First-principles data

| compound | space group | case | method | remark | result | measured |
|---|---|---|---|---|---|---|
| monoclinic FePd₂O₆ | P2 | - | r2SCAN+U | - | volume 10.8 Å^3/atom | - |
| monoclinic TlSrPbTaO₆ | P2₁ | - | HSE | - | calculated min. direct gap 3.29 eV | - |
| cubic NpSe₃ | Pm3̄n | - | r2SCAN+rVV10 | the magnetic order is undecided | total magnetic moment per atom 0.75 Bohr magnetons per atom | - |
| FeHAs2O7 | P1 | - | r2SCAN+U | - | largest local moment 3.99 μ_B; magnetization 0.00 T; ferromagnetic stabilization energy relative to the lowest competing magnetic order -19 meV per magnetic atom | - |
| orthorhombic LiCaBi | Pnma | - | r2SCAN+rVV10 | - | density ρ 5.53 g/cm^3; energy relative to competing phases -85 meV atom⁻¹; cohesive energy E_c 3.10 eV per atom | - |
| cubic KRuO₃ | Pn3̄ | - | r²SCAN | - | ΔE_f -1.41 eV per atom | - |
| trigonal VSCl | P3̄m1 | - | r2SCAN+rVV10 | - | ΔE_f -1.38 eV per atom | - |
| rhombohedral Mn₂Be₃Si | R3̄m | - | r²SCAN | - | shear modulus G 149.9 GPa; Young's modulus of elasticity 305 GPa | - |
| tetragonal Sr₂MgUO₆ | I4/m | - | GGA-PBE | - | calculated band gap 2.15 eV | - |
| KPF6 | R-3 | - | HSE | - | calculated band gap 10.29 eV | - |
| orthorhombic TlFeSe₂ | Fdd2 | - | r2SCAN+rVV10 | - | volume 27.5 Å^3/atom | TlFeSe2 (C2/m): volume = 25.75 Å³/atom (diffraction) |
| NaCdP | P63/mmc | - | r²SCAN | - | density ρ 4.08 g/cm^3; cohesive energy E_c 2.24 eV per atom | - |
| monoclinic AgCuMnO₄ | P2/m | element: Li | r2SCAN+U | - | average Li binding energy at interstitial sites 2.65 eV per atom; average Li intercalation voltage 2.65 V; volumetric swelling on lithium uptake -6.2 %; lithium atoms accommodated per host formula unit 1; energy above competing phases after full Li insertion 169 meV atom⁻¹ | - |
| hexagonal EuTa₃Se₆ | P6₃22 | - | r²SCAN | - | volume 24.2 Å^3/atom | - |
| rhombohedral GdZrN₂ | R3̄m | - | r²SCAN | - | ΔE_f -1.90 eV per atom | - |
| orthorhombic Cs₃FeO(PO₄) | Ama2 | - | r2SCAN+U | - | ΔE_f -2.07 eV per atom | - |